With hybrid DFT (HSE06), we obtain for a neutral potassium-on-rubidium antisite defect (next to 4 Bi, 1 Cs, 3 K and 3 Rb) in CsRb3K2Bi2 (P3m1, no. 156) (32-atom cell) an average outward breathing displacement of the defect's nearest neighbours of -0.025 Å and a maximum host-atom displacement of 0.076 Å.
Calculations on Zn4LaBa (P6/mmm) with hybrid DFT (HSE06) yield a mean density of states in a window of roughly ±0.4 eV centred on EF of 0.643 states/eV per atom, a second-order elastic constant C11 of 67.45 GPa, a second-order elastic constant C12 of 40.89 GPa, a second-order elastic constant C13 of 16.35 GPa, a second-order elastic constant C33 of 54.42 GPa and a second-order elastic constant C44 of 0.23 GPa.
With DFT-PBEsol, we obtain for the (11-20) surface of TaMo6 (R-3) (5.9 Å film) a surface energy of 3.5 J m⁻².
Calculations on Ge substituting for As in K2NaInAs2 (C2/c) (1 in 8) with DFT (LDA) (remark: doubtful: it includes the strain energy of another functional's geometry) yield a substitution energy of 1.6 eV.
Calculations on ordered Mn3Si0.25Ge0.75 (Pm-3m) with MACE-MPA-0 (machine-learned potential) yield a modulus of rigidity (Hill average) of 66.00 GPa, an E_VRH of 169.4 GPa, a highest Gamma-point phonon wavenumber of the calculated cell of 332.4 1/cm, an enthalpy of mixing ΔH_mix from the Fm-3m end members Mn3Ge and Mn3Si of 3.795 meV/atom, a Voigt-Reuss-Hill Poisson ratio ν_VRH of 0.284 and a longitudinal wave velocity of the polycrystalline aggregate of 5.221 km/s.
Calculations on Mo2W2V7 (001) (C2/m) (5.7 Å film) with hybrid DFT (HSE06) yield a WF of 3.8 eV.
With DFT (r2SCAN), we obtain for K_{Ba} (site 2 of 2) in Ba6NO3F2 (C2/m) (1 in 18) a mean density of states in a window of roughly ±0.4 eV centred on EF of 0.161 states/eV per atom.
With hybrid DFT (HSE06), we obtain for ordered Ga0.8Al0.2P0.6Sb0.4 (010) (Cm) (4.0 Å film) a calculated minimum direct energy gap of 2.339 eV.
As measured, NbSrO3 (Pnma) has a volume of 13.07 Å³/atom (diffraction). Calculations on NbSrO3 (R-3m) with MACE-MPA-0 (machine-learned potential) yield a mean atomic volume of 14 Å³ per atom.
Calculations on neutral Va_{Ga} (site 3 of 4) in Ga4B3As7 (Cm) (42-atom cell, from the pure elements) with DFT-PBEsol (remark: doubtful) yield an E_form of 1.8 eV.
Calculations on Cd_{Ag} in Al2AgLiSe4 (I-42m) (1 in 5) with DFT (r2SCAN) yield a calculated largest energy gap near the Fermi level of 1.950 eV and a calculated highest occupied to lowest unoccupied eigenvalue gap of 0.000 eV.
Calculations on Mo4WNb3 (P4/mmm) with r2SCAN+SOC yield a mean density of states in a window of roughly ±0.4 eV centred on EF of 0.556 states/eV per atom.